First-principles data

At the rSCAN level, tetragonal tin aluminum tantalum oxide Sn2AlTaO6 (space group P4/mmm) (remark: doubtful) shows an electron effective mass m* of 0.43 m_0.
According to PET-MAD-S 1.6 (machine-learned potential), hexagonal ordered Ta0.5Nb0.5N (space group P-6m2) (remark: without LO-TO splitting) has a highest optical phonon frequency at Γ of 819 cm^-1.
According to LAK, rhombohedral titanium nitride Ti2N (space group R-3m) (remark: doubtful: it includes the strain energy of another functional's geometry) has an E_f of -1.28 eV atom⁻¹. As measured, Ti2N (P42/mnm) has a formation enthalpy of -397.4 kJ/mol, or -1.373 eV/atom (handbook value quoted as experimental).
According to PBE+U, CaNiSi2O6 clinopyroxene (+2% uniaxial strain along [001], other dimensions held) has a net magnetic moment μ of 0.20 Bohr magnetons per atom.
According to DFT (PBEsol), GeNiSi (space group F-43m) (+2% biaxial strain in the (001) plane) has an average volume per atom of 14.4 A^3/atom.
At the LDA+SOC level, cubic perovskite NaTaO3 (at 4 GPa) (remark: doubtful) shows a hole effective mass m_h* harmonically averaged over directions of 1.579 m_0.
According to DFT (PBE), tetragonal Ti-V-Pt-Al compound Ti2V2Pt4Al7 (space group I4/mmm) has a unit-cell edge length a of 13.45 Å and a lattice parameter c of 5.313 Å.
At the DFT (r2SCAN) level, tetragonal tantalum vanadium sulfide TaVS5 (space group I4mm) (remark: doubtful: it includes the strain energy of another functional's geometry) shows an E_f of -0.51 eV atom⁻¹.
At the r2SCAN+rVV10 level, tetragonal GeSb2Se4 (space group I-4m2) (remark: doubtful: it includes the strain energy of another functional's geometry) shows an E_f of -0.16 eV atom⁻¹.
According to DFT (PBE), monoclinic ordered Ga0.75Al0.25N (space group Cm) (+1% biaxial strain in the (001) plane) has a unit-cell edge length a of 10.69 Å, a b of 3.223 Å, a lattice parameter c of 10.98 Å, a D_calc of 5.221 g/cm³, an average nearest-neighbor distance ⟨d_NN⟩ of 1.946 Å and a shortest N–neighbor distance in the first coordination shell of 1.912 Å.
According to PET-OMAD-S (machine-learned potential), rhombohedral Ag-Sn compound Ag2Sn (space group R-3m) has an average volume per atom of 19.5 A^3/atom.
According to HSEsol, a 2D sheet of iron telluride FeTe has a calculated energy gap of 0.00 eV.
According to rVV10, orthorhombic ordered W0.5Mo0.5Te2 (space group Pmmn) (+1.5% uniaxial strain along [001], other dimensions held) (remark: doubtful) has an electron effective mass m* of 0.59 m_0.
At the DFT (PBEsol) level, CuPt-ordered In0.5Ga0.5As (space group R3m) (+2.4% biaxial strain in the (0001) plane) shows an E_strain of 10.73 meV atom⁻¹ and a mean in-plane stress σ_∥ (positive = tensile) of 2.784 GPa.
At the DFT (r2SCAN) level, monoclinic indium copper oxide InCu7O4 (space group C2/m) (+1.5% biaxial strain in the (001) plane) shows an E_strain of 0.753 meV atom⁻¹ and a mean in-plane stress σ_∥ (positive = tensile) of 0.758 GPa.
At the DFT (r2SCAN) level, FePtNi (space group P3m1) shows an average DOS within approximately ±0.2 eV of the Fermi level of 0.757 states/eV per atom, an average band velocity magnitude at E_F of 4.491 10⁵ m/s, an electron spin polarization in an energy window around E_F of -58.53 % and a highest spin magnetic moment among all atomic sites of 3.053 Bohr magnetons.